DFT results

Formula	Symmetry	System	Method	Result	lab value
PbTh2O2	I4/mmm, #139	(112) surface plane	r2SCAN	specific surface energy 1.05 J/m^2	-
In5SnO6(OH)6	P1	-	r2SCAN	heat of formation -1.52 eV/atom	-
LiN	Pnma	-	r2SCAN	ρ 2.06 g/cm³; formation energy with respect to competing phases 26 meV per atom; cohesive energy 3.54 eV/atom; electronic density of states at the Fermi level N(EF) 0.23 per eV per atom	-
LiRuO2	Fd-3m, #227	double counting: following, bands: r2scan, kelvin: 600	r2SCAN+DMFT at 600 K	relative change in ρ at one-tenth of the assumed scattering rate 43 %; κe(600 K) from paramagnetic DMFT 3.8 W/mK	-
RhGe	Pnma, #62	spin-orbit: if heavy	isotropic Eliashberg theory in r2SCAN	superconducting transition temperature from isotropic Eliashberg theory 2.1 K	superconducting temperature 0.96 K (B31 (MnP type))
FePtSb2Te2	P21, #4	-	r2SCAN	net spin moment 0.00 Bohr magnetons per atom	-
Ti2TaMoC4	P2/m, #10	-	PBEsol	net spin moment 0.00 Bohr magnetons per atom	-
alpha-AgGaO2	-	-	HSE06	theoretical lowest direct bandgap 3.45 eV; theoretical band-gap energy (incl. SOC) 2.02 eV; ρ 7.23 g/cm³; formation energy with respect to competing phases -36 meV per atom	band gap 2.4 eV (α); AgGaO2 (Pna21): band gap 2.2 eV (powder)
Ni3PtAl4	P4/mmm, #123	-	r2SCAN	K0 183 GPa	-
Cs4MgBi2	Pbca, #61	temperature: 300	Boltzmann equation in r2SCAN	r2SCAN BTE mode-averaged phonon linewidth normalized by frequency at 300 K 9.36 %	-
TaAu2	Cmcm, #63	-	r2SCAN+rVV10	net spin moment 0.00 Bohr magnetons per atom	-
BaSr2Y2Cu2PtO10	Cm, #8	-	r2SCAN+U	ρ 6.51 g/cm³; formation energy with respect to competing phases 14 meV per atom	-
AlV7O16	C2/c, #15	gap: HSE06, wavelength: 365, period: 100, width: 30, height: 150	Meep, on r2SCAN+U with the gap of HSE06	extinction ratio of the wire grid at 365 nm 4.4 dB; transmittance of the wire-grid polariser at a wavelength of 365 nm 89 %	-
CuAl2-type Ta2Ni	-	-	r2SCAN, Reuss's bound at 300 K	Reuss bulk modulus KR at 300 K (r2SCAN) 225.9 GPa	-
β-MoSi2	P6222, #180	temperature: 300	r2SCAN	largest eigenvalue of κ_lat (r2SCAN, phonon BTE, T = 300 K) 24.91 W/mK; r2SCAN-BTE orientationally averaged lattice thermal conductivity at 300 K in the isotopically pure limit 21.15 W/mK; four-phonon (4ph) share of scattering among the phonons responsible for heat transport at 300 K from the Peierls–Boltzmann equation in r2SCAN 3.1 %; r2SCAN BTE mean free path Λ50 at 50% thermal conductivity accumulation at 300 K 48.2 nm; r2SCAN-BTE κl ∥ a at 300 K 16.33 W/mK; κL along b at 300 K (r2SCAN, phonon BTE) 16.33 W/mK	MoSi2 (C11b, I4/mmm): thermal conductivity 58.9 W/(m K)
BeGeAs2	I-42d, #122	-	strained cells' stresses (r2SCAN)	longitudinal elastic modulus (AMSET input) 152 GPa	-
MgNb2O4	Pnnm, #58	-	DD-RSH-CAM with spin-orbit coupling	theoretical E_gap 2.33 eV	-
Mg2TiO3	P63/mmc	temperature: 300	Boltzmann equation in r2SCAN	avg. lattice thermal conductivity (LTC) at 300 K with the r2SCAN meta-GGA 39.9 W/mK; worst-direction phonon thermal conductivity kph at 300 K (Boltzmann transport, r2SCAN) 25.90 W/mK; ratio of largest to smallest principal lattice thermal conductivity at 300 K from the phonon Boltzmann equation at the r²SCAN level 1.81; r2SCAN BTE mode-averaged phonon linewidth normalized by frequency at 300 K 0.38 %; wave-like tunneling fraction of the lattice thermal conductivity at 300 K from the Boltzmann transport equation with r2SCAN 0.87 %	-
Y3Zn2Al2Ge4As	R3m, #160	-	r2SCAN	ρ 5.22 g/cm³; formation energy with respect to competing phases 87 meV per atom; cohesive energy 4.06 eV/atom; electronic density of states at the Fermi level N(EF) 0.36 per eV per atom	-
AlReO4	I-4m2	(101) surface	r2SCAN	specific surface energy 1.02 J/m^2	-
LuBiTe3	Fddd	(110) surface	r2SCAN	specific surface energy 0.24 J/m^2	-
FeNiB2	Amm2	-	r2SCAN	ρ 7.10 g/cm³; formation energy with respect to competing phases -7 meV per atom; cohesive energy 5.69 eV/atom; electronic density of states at the Fermi level N(EF) 0.28 per eV per atom	-
Sc3ZrRu4	Im-3m, #229	gap: HSE06, wavelength: 365, period: 100, width: 30, height: 150	r2SCAN, with independent particles	film refractive index at 365 nm 3.76; thin-film extinction coefficient (k) at λ = 365 nm 2.47	-
KAl8SnBi2Sb7	R3m, #160	-	HSE06	theoretical E_gap 0.42 eV	-